ZnCdMnNbO6 (P1), spins alternating (010) planes by r2SCAN -> maximum local spin moment 3.380 μB, total energy relative to the ferromagnetically initialized calculation -3.56 meV per Mn atom
PdSc2Zr (P4/mmm), (001) biaxial strain, ε = -0.5% by LAK (remark: doubtful: the average over energy may be far from the value at the Fermi level itself, and can even change the other way) -> electronic density of states near the Fermi level (within about 0.2 eV) 1.047 states/eV per atom
AsCaHMn (P4/nmm), external pressure of 10 GPa by PBEsol+DMFT -> long-time d-shell moment in the paramagnet (maximum over sites) 1.850 μB, max. d-shell μ_inst 2.573 μB
strontium peroxide (Pnma) by DD-RSH-CAM -> calculated band gap 7.00 eV
GaGeMn (P4/nmm), ferromagnetic configuration by PBEsol -> net magnetization 0.56 Bohr magnetons per atom [observed: GaGeMn (P4/nmm): saturation moment per atom = 0.5533 μB (4.2 K, saturation magnetization)]
AsNiV (Pnma) by LDA (remark: doubtful: it includes the strain energy of another functional's geometry) -> formation energy -0.47 eV/atom
Mo6SiSn (P4/mmm) by rMS-RPBEl -> mean atomic volume 15.7 Å³ per atom
BN8ScY6 (P2/m) by PET-OMAD-S (machine-learned potential) -> mean atomic volume 13.0 Å³ per atom
α-cristobalite SiO2 (P41212), +2.25% shear strain between [001] and [100] by mBEEF -> hole effective mass mh* harmonically averaged over directions 1.801 m₀, strain energy per atom 1.841 meV per atom, shear stress 1.775 GPa
MnPb4Se2Te3 (I4mm), (001) biaxial strain, ε = -1.2% by PBEsol (remark: not the ground state) -> mean atomic volume 28.9 Å³ per atom
FeMoV (P4/nmm) by PBEsol -> calculated density 8.611 g/cc, average nearest-neighbor distance 2.540 Å, lattice parameter a 2.994 Å, lattice constant c 8.720 Å, average Mo-site bond length (8 nearest neighbors) 2.641 Å
CrGaMgO4 (Imma) by BEEF-vdW (remark: not the ground state) -> hole effective mass mh* harmonically averaged over directions 2.497 m₀, maximum local spin moment 2.809 μB
CaPb2Te3 (P-3m1), same cell size and shape as SrPb2Te3 by HSE06 -> calculated smallest valence-to-conduction band gap at the same k-point 1.694 eV, polycrystalline shear modulus in the Voigt-Reuss-Hill approximation 22.34 GPa, E_Hill 54.82 GPa, C11 61.15 GPa, C12 15.87 GPa, C13 23.13 GPa
YScTi2V2Ir4 (C222), -1.5% biaxial strain in the (001) plane by r2SCAN -> electronic density of states near the Fermi level (within about 0.2 eV) 0.652 states/eV per atom, strain energy per atom 6.180 meV per atom, average of the two in-plane principal stresses (tension taken as positive) -3.834 GPa
BeMg2SeTe2 (Imm2), under biaxial strain of +2.4% in the (010) plane, other dimensions fixed by HSE06 -> E_onset (α = 10 μm⁻¹) 4.178 eV, optical reflectance for 589 nm light 17.33 %, n at 589 nm 2.426, k (589 nm) 0.000, n at 193 nm 2.263, k (193 nm) 2.263
AgCu2I4 (P-42m) by GFN1-xTB (tight binding) (remark: without LO-TO splitting) -> highest phonon wavenumber at q = 0 (without LO–TO splitting) 190 1/cm